First-principles data

Formula & Symmetry & Case & experimental value & Theory & Remark & Result \\
\hline
D022-Mn$_{3}$Ga & I4/mmm & +2% uniaxial strain along [001] & - & PET-OMat-S (machine-learned potential) & - & minimum optical phonon frequency ω$_{min}$ at the Γ point (imaginary modes negative) 185.2 cm-1 \\
TiAl3-type VPd$_{3}$ & - & - & - & LDA (VWN) & - & D(E) averaged from about 0.2 eV below to about 0.2 eV above E$_{F}$ 0.896 states/eV per atom; average Fermi velocity 2.754 10⁵ m/s; highest spin magnetic moment among all atomic sites 0.000 μ_B \\
Sr2CaO3 & P-3m1 & -1% biaxial strain in the (0001) plane & - & r²SCAN & - & lattice parameter a 3.534 Å; c 8.819 Å; density 4.585 g/cc; average nearest-neighbor distance ⟨d$_{NN}$⟩ 2.499 Å; d$_{min}$(Ca–first shell) 2.452 Å; first-shell Ca bond distance (max.) 2.452 Å \\
YLuRu$_{4}$Ge$_{2}$Si$_{2}$ & Amm2 & - & - & GGA-PBEsol & - & theoretical E$_{g}$ 0.00 eV \\
FeNi3 & I4/mmm & on the lattice of FePd3 & unstrained FeNi3 (Cu3Au type, Pm-3m): ordered moment 2.99 μB (for Fe, ordered state) & GGA-PBEsol & - & D(E) averaged from about 0.2 eV below to about 0.2 eV above E$_{F}$ 1.273 states/eV per atom; average Fermi velocity 2.117 10⁵ m/s; spin polarization P close to the Fermi level -70.50 %; highest spin magnetic moment among all atomic sites 3.149 μ_B \\
Hf$_{2}$Pd$_{3}$Ag & P4mm & -0.5% uniaxial strain along [001] & - & GGA-PBEsol & - & theoretical E$_{g}$ 0.00 eV \\
barium bromoiodide & Pnma & - & BaIBr (Pnma): density 5.2 g/cm³ (single crystal, Eu-doped) & r²SCAN & - & lattice parameter a 8.784 Å; lattice parameter b 5.109 Å; c 10.15 Å; density 5.019 g/cc; average nearest-neighbor distance ⟨d$_{NN}$⟩ 3.416 Å; Ba–neighbour distance averaged over the 9 closest atoms 3.531 Å \\
silver aluminum sulfide & P-4m2 & - & AgAlS2 (P3m1): volume 18.14 Å³/atom (diffraction) & r²SCANh & - & cell volume per atom 21.1 A^3/atom \\
Mg$_{2}$CdTeSe$_{2}$ & P2$_{1}$ & - & - & mTASK & - & electron effective mass m* 0.31 m₀ \\
NaLi$_{2}$BrI$_{2}$ & I4/mmm & at 2 GPa & - & AM05 & - & theoretical direct gap E$_{g}$,dir 4.290 eV \\
Sn2PbSi & P-6m2 & - & - & DFT-LDA & - & D(E) averaged from about 0.2 eV below to about 0.2 eV above E$_{F}$ 0.208 states/eV per atom \\
BaSrAl2Ga2O8 & P-3 & -0.5% biaxial strain in the (0001) plane & - & r²SCAN+SOC & - & cell volume per atom 14.0 A^3/atom \\
CoNi2Pd & R-3m & - & - & PET-OMat-S (machine-learned potential) & - & enthalpy of formation 0.05 eV/atom \\
SrOs2O6 & P-31m & - & - & SevenNet-l3i5 (machine-learned potential) & - & arithmetic mean of the Voigt and Reuss shear moduli 29.04 GPa; Hill-averaged Young's modulus 77.94 GPa; elastic modulus C$_{11}$ 175.2 GPa; elastic modulus C$_{12}$ 109.7 GPa; elastic modulus C$_{13}$ 46.77 GPa; elastic modulus C$_{33}$ 79.62 GPa \\
In$_{3}$Ga$_{3}$AlP$_{7}$ & R3m & - & - & DFT-LDA & - & electron effective mass m* 0.09 m₀ \\
NbRu$_{2}$Mo$_{5}$ & I4/mmm & - & - & HISS & - & D(E) averaged from about 0.2 eV below to about 0.2 eV above E$_{F}$ 0.906 states/eV per atom \\
Y$_{2}$AlN$_{3}$ & Immm & +1.6% biaxial strain in the (010) plane & - & optB86b-vdW & - & strain-induced change in total energy 6.863 meV atom⁻¹; direction-averaged in-plane stress σ$_{ip}$ (positive for tension) 5.485 GPa \\
CdGaAsS & R3m & -1% biaxial strain in the (0001) plane & - & evGW0@PBEsol & - & theoretical direct gap E$_{g}$,dir 1.440 eV \\
MgIn$_{2}$SnAs$_{4}$ & I-42m & +1% biaxial strain in the (001) plane & - & GGA-PBEsol & - & cell volume per atom 28.1 A^3/atom \\
sodium tellurite & P321 & - & - & r²SCAN+D3(BJ) & - & theoretical E$_{g}$ 3.46 eV \\
YCu$_{3}$Zn$_{2}$ & Cmmm & - & - & SCAN & - & D(E) averaged from about 0.2 eV below to about 0.2 eV above E$_{F}$ 0.524 states/eV per atom \\
In4S4TeSe & Imm2 & +1.5% shear strain between [010] and [001] & - & HSE & - & theoretical E$_{g}$ 2.42 eV \\
ScGaAl$_{2}$N$_{4}$ & Cmmm & -1% biaxial strain in the (100) plane & - & r²SCAN & - & isotropic average of the lattice thermal conductivity tensor at 300 K 17.05 W/m-K; isotopically pure lattice thermal conductivity κ$_{pure}$ at 300 K, averaged over x, y and z 17.15 W/m-K \\
Y$_{2}$ScInN$_{4}$ & Cmmm & -3% uniaxial strain along [010], other dimensions held & - & GGA-PBEsol & without LO-TO splitting & highest phonon wavenumber at q = 0 (without LO–TO splitting) 654 cm-1 \\